| compound | symmetry | system | experiment | functional | remark | result |
|---|---|---|---|---|---|---|
| Ge2Se3 | C2/c | - | Ge2Se3 (amorphous): optical gap 1.8 eV | MGGAC | - | calculated bandgap energy 0.53 eV |
| C3LuN6Y | Cm | - | - | r2SCAN | - | density ρ 4.668 g/cm^3; mean NN distance 1.421 angstrom; unit-cell edge length a 14.17 angstrom; unit-cell parameter b 3.727 angstrom; cell length c 5.198 angstrom; lattice angle β of the conventional cell 95.82 deg |
| CuInPd2 | P4/mmm | - | - | MACE-MPA-0 (machine-learned potential) | - | VRH shear modulus G 51.40 GPa; isotropic Young's modulus in the Voigt–Reuss–Hill (VRH) scheme 136.1 GPa; C11 190.1 GPa; C12 89.70 GPa; C13 112.6 GPa; C33 150.6 GPa |
| HfCr4Ga3 | P4/mmm | - | - | PET-OMat-S (machine-learned potential) | - | C44 76.11 GPa; Hill-averaged Poisson ratio 0.280; polycrystalline longitudinal elastic wave velocity vl 4.772 km/s; transverse acoustic velocity vT in polycrystalline form 2.640 km/s; Debye temperature (elastic) 355.9 K |
| IrPbRhSc3 | P4mm | - | - | LDA | doubtful: it includes the strain energy of another functional's geometry | total energy with respect to the I4/mmm configuration with 100% unlike-atom pairs 5.793 meV/atom |
| Al5Cu2Ni2Rh | P4mm | under biaxial strain of +1% in the (001) plane | - | PBEsol | - | electronic density of states near the Fermi level (within about 0.2 eV) 0.367 states/eV per atom; avg. in-plane stress (+ = tension) 1.830 GPa |
| Co8Nb | I4/mmm | constrained to the MnCo8 lattice | - | PBEsol | - | net magnetization 1.11 μB/atom |
| Ga4Ni3Sr2Zn | P-4m2 | - | - | MVS | - | electronic density of states near the Fermi level (within about 0.2 eV) 0.634 states/eV per atom |
| Cu2HgSeSiTe3 | Cc | - | - | r2SCAN | - | density ρ 6.276 g/cm^3; mean NN distance 2.497 angstrom; unit-cell edge length a 12.01 angstrom; unit-cell parameter b 8.395 angstrom; cell length c 8.583 angstrom; lattice angle β of the conventional cell 90.20 deg |
| Al5As3B3P5 | R3m | - | - | r2SCAN | - | hole effective mass (harmonic mean over directions) 0.385 m_e |
| AuPdSn6 | R-3 | - | - | HISS | - | electronic density of states near the Fermi level (within about 0.2 eV) 0.297 states/eV per atom |
| rhombohedral barium bismuth oxide | R-3 | - | volume 16.52 Å³/atom (diffraction) | PBEsol | - | mean atomic volume 16.4 Å3/atom |
| B20 AlPt | P213 | - | - | r2SCAN | - | electronic density of states near the Fermi level (within about 0.2 eV) 0.199 states/eV per atom |
| TaTe6Zr2 | C2/m | [100], [010] shear strain component = +4.5% | - | HSE06+D3(BJ) | - | electronic density of states near the Fermi level (within about 0.2 eV) 0.327 states/eV per atom |
| BeLi2SiTe4 | I-42m | - | - | PBEsol | - | mean atomic volume 26.6 Å3/atom |
| NSc4Ti2 | I4/mmm | - | - | r2SCAN | - | formation energy per atom -0.29 eV atom⁻¹ |
| MgSe4Y2 | I-4 | - | - | PBEsol | - | mean atomic volume 32.0 Å3/atom |
| Co3MoW | Cc | - | - | PET-OMat-S (machine-learned potential) | - | formation energy per atom 0.09 eV atom⁻¹ |
| GeMn3 | Pm-3m | - | GeMn3 (hexagonal kagome, antiferromagnetic, P63/mmc): bulk modulus 65.9 GPa (single crystal, 300 K, resonant ultrasound spectroscopy) | PBEsol | - | K0 217 GPa |
| AsN5Sc6 | P31m | under biaxial strain of +0.5% in the (0001) plane | - | DD-r2SCANH | - | calculated minimum direct energy gap 3.006 eV |
| CuGe | Immm | on the lattice of CuSi | - | BEEF-vdW | - | electronic density of states near the Fermi level (within about 0.2 eV) 0.282 states/eV per atom; average vF 8.515 10⁵ m/s |
| Mn3NbZn8 | P3m1 | at 15 GPa | - | PET-OMat-S (machine-learned potential) | - | mean atomic volume 12.7 Å3/atom |
| Ag2S3SeSnSr | P1 | - | - | optPBE-vdW | - | formation energy per atom -0.81 eV atom⁻¹ |
| BaSiZn | P63/mmc | - | volume 26.90 Å³/atom (diffraction) | r2SCAN | - | mean atomic volume 27.0 Å3/atom |